{"formula": "khatyrkite (CuAl₂)", "xc": "PBEsol, at 300 K with vibrations, on the crystal relaxed again in that", "atomic volume [A^3/atom]": 14.7, "experimental value": "volume 14.96 Å³/atom (diffraction)"}